Computed values

## tetragonal CdHgBr2I2 [P-4m2], under biaxial strain of +3% in the (001) plane, other dimensions fixed
HSE06@PBE results
calculated minimum vertical band gap: 2.115 eV

## monoclinic Sn3GeSe8 [P2/m]
rev-vdW-DF2 results
remark: doubtful: the gap is so narrow that the bands may be crossed or inverted
calculated minimum vertical band gap: 0.274 eV

## BaSrTiHfO6 [I-4], +2% biaxial strain in the (110) plane
DFT (PBEsol) results
calculated minimum vertical band gap: 2.448 eV

## tetragonal Pb2ZrTiO6 [I4mm]
mBJ results
calculated minimum vertical band gap: 3.316 eV

## theta-Al2O3, biaxial ε∥ = +0.8%, (001) plane
DFT (PBE) results
calculated minimum vertical band gap: 4.572 eV
expt.: unstrained Al2O3 (α (sapphire), R-3c): band gap = 8.8 eV

## wurtzite GaP [P63mc], -0.8% biaxial strain in the (10-10) plane
DFT (PBEsol) results
calculated minimum vertical band gap: 1.192 eV
expt.: GaP (P63mc): band gap = 2.19 eV (nanostructure, film, 10 K, photoluminescence excitation)

## tetragonal Mg2CdZnO4 [P4/mmm]
r2SCAN meta-GGA results
calculated minimum vertical band gap: 3.034 eV

## tetragonal Ge3Si [P-4m2]
revPBE results
remark: doubtful: the gap is so narrow that the bands may be crossed or inverted
calculated minimum vertical band gap: 0.117 eV